Simulation summary

When Li2HfTeO6 (R3) is calculated with r2SCAN, the incompressibility is 139 GPa.
We ran r2SCAN+U on V₅O₁₂ (P2₁/c, #14) and found that its incompressibility is 48 GPa.
When MgAl₂Se₄ (I4̄, #82) is calculated with r2SCAN+rVV10, the incompressibility is 40 GPa.
When V₅Te₈ (C2/m, #12) is calculated with r2SCAN, the incompressibility is 49 GPa.
When YCu (Cmcm) is calculated with r2SCAN, the incompressibility is 70 GPa. When YCu (Pm-3m) is measured, the bulk modulus is 70.1 GPa (single crystal, from measured single-crystal elastic constants).
We ran r2SCAN on Sn₃Ge (P4̄m2, #115) and found that its incompressibility is 48 GPa.
We ran r2SCAN on Pu₃Al (Pm3̄m, #221) and found that its incompressibility is 60 GPa.
When rock-salt thorium mononitride (Fm3̄m, #225) is calculated with r2SCAN, the incompressibility is 186 GPa. When it is measured, the bulk modulus is 175 GPa (high-pressure X-ray diffraction).